Calculated properties

orthorhombic Ta3N5; DFT-r2SCAN; formation energy: -1.3 eV/atom; vs measured: formation enthalpy = -849.8 kJ/mol, or -1.101 eV/atom (powder, high-temperature oxide melt drop solution calorimetry)
BiTaO4 (Cmc21); DFT-r2SCAN; density: 9.04 g/cm³; cohesive energy: 6.01 eV/atom; vs measured: BiTaO4 (phase not stated): density = 9.149 g/cm³ (from XRD lattice parameters)
YbGaAl (P-3m1); DFT-PBEsol; phonon-limited resistivity at 300 K: 17 μΩ cm
Ta5AlC4 (R-3m); DFT-r2SCAN; net magnetic moment: 0.0 μB/atom
Sn4Sb2Se (R-3m); vdW-DF-cx; volume: 28 Å³/atom
Ca2Ge3Te5 (Cm); DFT-r2SCAN; net magnetic moment: 0.0 μB/atom
KNaIn2Se4 (I422), element: Na; a learned potential, harmonic, on a structure that the potential relaxed and DFT didn't; lowest optical phonon at Γ (negative if imaginary) by a learned potential: 41 cm⁻¹; highest phonon at Γ without the LO shift by a learned potential: 244 cm⁻¹; lowest phonon among the waves that double the cell (negative if imaginary) by a learned potential: 26 cm⁻¹; most imaginary phonon (negative, or 0 if there is none) by a learned potential: 0 cm⁻¹; top of the phonon spectrum by a learned potential: 246 cm⁻¹; mean phonon frequency by a learned potential: 124 cm⁻¹
Sr3WN4 (P-421c); DFT-r2SCAN; calculated Kane energy of the transition across the least direct gap: 0.26 eV
MgP (Fm-3m); DFT-r2SCAN; width of the clear window above the lowest plasmon: 0.00 eV; width of the hyperbolic range of photon energy: 0.00 eV; chroma C*: 37; lightness L*: 89; redness a*: -7; yellowness b*: 36
sulvanite-type Cu3VTe4 (P-43m); DFT-r2SCAN; volume: 26 Å³/atom
SrPtCl6 (R-3m); r²SCAN+D3; density: 4.01 g/cm³; energy above competing phases: 65 meV/atom
MoGaB (Cmcm); a learned potential, quasi-harmonic to first order, on a structure that the potential relaxed and DFT didn't; thermal expansion along c at 300 K by a learned potential: 4.8 10⁻⁶/K
TlCl (Pm-3m); evGW0 from PBE; least direct gap by evGW0: 3.66 eV; vs measured: smallest direct gap = 3.42 eV
Pt2MnAl (Fm-3m); DFT-r2SCAN; spin polarisation of the current, negative for the minority spin: 0.0 %; lowest plasma frequency of any direction: 5.19 eV; highest plasma frequency of any direction: 5.19 eV; resistivity times mean free path: 13.2 10⁻¹⁶ Ω m²; resistivity times mean free path, along the best axis: 13.2 10⁻¹⁶ Ω m²; resistivity times mean free path, along the worst axis: 13.2 10⁻¹⁶ Ω m²
LiAgF4 (C2/m); DFT-r2SCAN; formation energy: -1.9 eV/atom
CdI2 (Pmma); optB86b-vdW; density: 5.58 g/cm³; energy above competing phases: 28 meV/atom; vs measured: CdI2 (hexagonal): density = 5.64 g/cm³ (298 K)
(NO2F)(ClF5) (Cmc21); DFT-HSE06; calculated least direct gap: 5.29 eV
AgI (Fm-3m), temperature: 300, carriers: holes, doping: 19; strained cells' stresses (r²SCAN+rVV10); longitudinal modulus, as AMSET was given it: 61 GPa
BaPd2Al2 (I4/mmm); DFT-r2SCAN; formation energy: -0.7 eV/atom
K2Na2CdP2 (R-3m), element: K; r²SCAN+rVV10, harmonic; lowest optical phonon at Γ (negative if imaginary) by r2SCAN: 53 cm⁻¹; highest phonon at Γ without the LO shift by r2SCAN: 350 cm⁻¹; lowest phonon among the waves that double the cell (negative if imaginary) by r2SCAN: 4 cm⁻¹; most imaginary phonon (negative, or 0 if there is none) by r2SCAN: -15 cm⁻¹; top of the phonon spectrum by r2SCAN: 388 cm⁻¹
LuAgO2 (P63/mmc); DFT-r2SCAN; density: 8.38 g/cm³; energy above competing phases: -4 meV/atom; cohesive energy: 5.69 eV/atom
Mn3Pt (I4/mmm); DFT-r2SCAN; volume: 15 Å³/atom; vs measured: Mn3Pt (Pm-3m): volume = 14.08 Å³/atom (diffraction)
RaTe3 (P-421m); DFT-HSE06; calculated least direct gap: 1.60 eV
CaZnNCl (P-3m1); DFT-HSE06; calculated least direct gap: 2.59 eV; density: 3.49 g/cm³